scheelite-type ZrGeO₄ by DFT-PBEsol -> compression modulus 224 GPa; vs experimental value: bulk modulus 238 GPa
ZnTe, (111) biaxial strain, ε = +0.5% by HSE06@PBE -> theoretical Eg^dir 2.136 eV; vs experimental value: unstrained ZnTe (cubic, F-43m): band gap 2.26 eV (300 K)
2H-SnS₂, (0001) plane strained biaxially by +1%, remaining dimensions unchanged by PBE+D3(BJ) -> lowest optical phonon frequency at Γ (imaginary shown as negative) 196.8 cm-1
ScInAlN3 (P3m1) by PW91 (remark: doubtful: it includes the strain energy of another functional's geometry) -> formation enthalpy -0.9 eV/atom
RbYS₂ (#166), (0001) biaxial strain, ε = -2% by PET-OMat-S (machine-learned potential) -> atomic volume 27 Å^3/atom; vs experimental value: unstrained RbYS2 (R-3m): volume 26.95 Å³/atom (302 K, diffraction)
Ru₂GeHf (#123) by DFT-PBEsol -> theoretical band gap 0.0 eV
B2 MgSc (Pm-3m) by DFT-r2SCAN -> resistivity ρ at 300 K 22 uOhm cm
Ga₂PSb (#115), lattice parameters set to In₂PSb values by HSEsol -> theoretical band gap 0.0 eV
W₂IrAg (#25) by SevenNet-l3i5 (machine-learned potential) -> G_VRH 62.60 GPa, aggregate Young's modulus Y (VRH) 174.7 GPa, Poisson's ratio (Hill) 0.395, vL (polycrystal) 4.547 km/s, aggregate shear-wave velocity VS 1.893 km/s, ΘD (elastic) 253.7 K
rock-salt LaP by DFT-PBEsol -> atomic volume 27 Å^3/atom; vs experimental value: volume 27.18 Å³/atom (diffraction)
half-Heusler TaFeSb by PET-OMat-S+D3(BJ) (machine-learned potential) -> G_VRH 89.25 GPa, aggregate Young's modulus Y (VRH) 229.2 GPa, second-order elastic constant C11 338.5 GPa, second-order elastic constant C12 95.58 GPa, second-order elastic constant C44 72.48 GPa, Poisson's ratio (Hill) 0.284
BaSr₃Te₄ (#221) by DFT-PBEsol -> density ρ 5.007 g/cc, average nearest-neighbor distance ⟨dNN⟩ 3.355 Å, lattice constant a 6.709 Å, Ba–neighbour distance averaged over the 6 closest atoms 3.355 Å, Sr–neighbour distance averaged over the 6 closest atoms 3.355 Å
orthorhombic OsB2 (Pmmn), +2.4% biaxial strain in the (010) plane by DFT-PBE -> atomic volume 10 Å^3/atom; vs experimental value: unstrained OsB2 (Pmmn): volume 9.14 Å³/atom (diffraction)
rock-salt BaSe (Fm-3m), at 6 GPa by optB88-vdW -> atomic volume 33 Å^3/atom; vs experimental value: BaSe (Fm-3m) at ambient pressure: volume 35.94 Å³/atom (diffraction)
TaVN (#129) by PET-OMAD-S (machine-learned potential) -> atomic volume 11 Å^3/atom
InSb by PBE+D3 -> atomic volume 36 Å^3/atom; vs experimental value: volume 33.98 Å³/atom (diffraction)